Task: estimate the DFT (r2SCAN) result for gamma-dinickel orthosilicate (pressurized to 5 GPa).
Answer: hole effective mass (harmonic mean over directions) 1.353 m0 and largest single-site spin moment (m_max) 1.659 μB
Experiment gives Ni2SiO4 (Pnma) an ordered moment of 2.08 μB (for Ni, the larger of two sites' moments, at 2 K, by neutron diffraction, on a powder).

Q: What does DFT (r2SCAN) give for monoclinic InAl2P2Sb in Cm?
A: The volume is 24.8 Å³ per atom.

Task: estimate the DFT (r2SCAN) result for AgCu2O4 in Imma.
Answer: reflectivity R(λ = 589 nm) 35.80 %, optical constant n at 589 nm 2.756, optical extinction coefficient at a wavelength of 589 nm 1.751, optical constant n at 193 nm 1.672 and optical extinction coefficient at a wavelength of 193 nm 1.010

Q: What does DFT (LDA) give for tetragonal Tl2AsBi in I-42d (using the In2AsBi cell parameters)?
A: The density of states within about 0.2 eV of the Fermi energy is 0.154 states/eV per atom.

Task: estimate the rVV10 result for CBr4 in I-42m (at 3 GPa).
Answer: hole effective mass (harmonic mean over directions) 0.960 m0

Q: What does DFT (r2SCAN) give for orthorhombic Au3AsS4 in Pmn21?
A: The ΔHf is -0.01 eV/atom.

Q: What does DFT (PBEsol) give for monoclinic Cd4HfSiO8 in P2/m?
A: The electron effective mass m* is 0.21 m0.

Q: What does hybrid DFT (HSE06) give for rhombohedral Cu2ScAlO4 in R-3m?
A: The computed bandgap energy is 3.38 eV.

Q: What does AM05 give for yuanjiangite (AuSn)?
A: The density of states within about 0.2 eV of the Fermi energy is 0.330 states/eV per atom and the average electron speed at the Fermi level is 11.71 10⁵ m/s.

Q: What does DFT (PBEsol) give for trigonal MnTaNb in P3m1?
A: The computed bandgap energy is 0.00 eV.

Q: What does DFT (LDA) give for alpha-oxygen ((100)-plane biaxial strain: -3%)?
A: The computed bandgap energy is 0.78 eV.

Q: What does hybrid DFT (HSE06) give for orthorhombic AuTl in Pnma?
A: The computed bandgap energy is 0.00 eV.
When AuTl (phase not stated) is measured, the band gap is 0 eV (a metal, no gap).